Computed values

Compound	Symmetry	Case	experimental value	Method	Remark	Result
monoclinic SiP2O7	P21/c, #14	-	SiP2O7 (P63): volume = 11.48 Å³/atom (diffraction)	PBE+D3(BJ)	-	volume per atom 9.6 Å3/atom
tetragonal CuI	P4/nmm, #129	-	CuI (marshite, F-43m): density = 5.63 g/cm³	PBE+D3(BJ)	-	density 6.356 g/cm3; mean nearest-neighbour distance 2.645 angstrom; cell length a 4.011 angstrom; c-axis length 6.184 angstrom; minimum Cu–neighbor distance d_min 2.645 angstrom
tetragonal Hf2SnSiO8	I-4m2, #119	-1.2% uniaxial strain along [110]	-	PBE	-	reciprocal of the direction-averaged inverse hole effective mass 3.736 m0; strain energy 0.684 meV atom⁻¹; longitudinal stress in uniaxial tension (+) or compression (−) -1.500 GPa
hexagonal Ta6VSiC4	P-6m2, #187	-	-	r2SCAN	-	electronic density of states near the Fermi level (within about 0.4 eV) 0.445 states/eV per atom; spin polarization near the Fermi level 12.74 %; largest single-site spin moment (m_max) 1.918 μ_B
tetragonal CGeSi14	P-4m2, #115	-	-	r2SCAN	-	density 2.646 g/cm3; mean nearest-neighbour distance 2.217 angstrom; cell length a 7.526 angstrom; c-axis length 5.296 angstrom; mean distance d_avg of the 4 nearest atoms from the C site 1.996 angstrom
VWO5	I4mm	at 1.5 GPa	-	PBEsol	-	cell length a 5.081 angstrom; c-axis length 8.852 angstrom; density 4.575 g/cm3; mean nearest-neighbour distance 1.806 angstrom; shortest V–neighbor distance in the first coordination shell 1.776 angstrom; d_max from V to its first coordination shell 1.820 angstrom
NbMo3Te8	Pm	-	-	optB88-vdW	-	electronic density of states near the Fermi level (within about 0.4 eV) 0.348 states/eV per atom
trigonal Cd2HgSeTe2	P3m1, #156	-	-	revPBE+D3(BJ)	doubtful: the gap is so narrow that the bands may be inverted	CBM effective mass 0.03 m0
orthorhombic Ta2VTiSi4	Pmm2, #25	-	-	optB88-vdW	-	electronic density of states near the Fermi level (within about 0.2 eV) 0.450 states/eV per atom
tetragonal HfNi2Si2	I4/mmm, #139	-	-	r2SCAN	-	electronic density of states near the Fermi level (within about 0.2 eV) 0.484 states/eV per atom
monoclinic NaLiTaNbO6	C2, #5	+1% biaxial strain in the (100) plane	-	SevenNet-l3i5 (machine-learned potential)	-	volume per atom 13.7 Å3/atom
trigonal W4Cr2CN	P-3m1, #164	-	-	PW91	doubtful: it includes the strain energy of another functional's geometry	E_form 0.24 eV per atom
tetragonal SbTaO4	I-4m2, #119	-	-	PBEsol	-	E_form -2.11 eV per atom
rutile GeO2	P42/mnm	-	band gap = 4.68 eV (rutile, 10 K, optical absorption)	r2SCAN	-	calculated energy band gap 2.35 eV
MgAl2O4	R3m	-	MgAl2O4 (Fd-3m): static permittivity = 8.2	PBE	-	ε(0) 9.0
trigonal Al5InP6	P31m, #157	-	-	PBEsol	-	reciprocal of the direction-averaged inverse hole effective mass 0.395 m0; G_VRH 41.74 GPa; polycrystalline Young's modulus (Hill) 107.3 GPa; elastic constant C11 144.4 GPa; elastic constant C12 58.90 GPa
orthorhombic AlB3N4	Imm2, #44	-	-	PBE+D3(BJ)	-	volume per atom 10.3 Å3/atom
BaSr2MgGe2O8	P-3m1	-4.5% biaxial strain in the (0001) plane, other dimensions held	-	PBE	-	mean nearest-neighbour distance 1.929 angstrom; shortest Ba–neighbor distance in the first coordination shell 2.796 angstrom; d_max from Ba to its first coordination shell 2.796 angstrom
GaAl2B3N6	Cm	-	-	SevenNet-l3i5+D3(BJ) (machine-learned potential)	-	volume per atom 8.8 Å3/atom
2H-SiGe	-	-1.2% uniaxial strain along [11-20]	Si0.5Ge0.5 (diamond-type random alloy, Fd-3m): highest zone-centre phonon = 490 cm⁻¹ (film, 300 K, Raman scattering)	BLYP	without LO-TO splitting	highest-frequency Γ mode without LO–TO splitting 387 1/cm
trigonal WMo2	P-3m1, #164	+2.4% biaxial strain in the (0001) plane	-	LDA	-	electronic density of states near the Fermi level (within about 0.2 eV) 0.602 states/eV per atom; mean carrier speed at the Fermi energy 6.981 10⁵ m/s
monoclinic PdPtNi2	P2/m, #10	-	-	PBEsol	-	calculated energy band gap 0.00 eV
monoclinic WMo3S4Se4	Pm, #6	-2% biaxial strain in the (001) plane	-	GFN1-xTB (tight binding)	doubtful: it relaxed to a cell whose proportions differ from the given one's by over 8%	volume per atom 17.9 Å3/atom
monoclinic SnGeSi2O8	C2, #5	-	-	r2SCAN+rVV10	-	calculated energy band gap 3.99 eV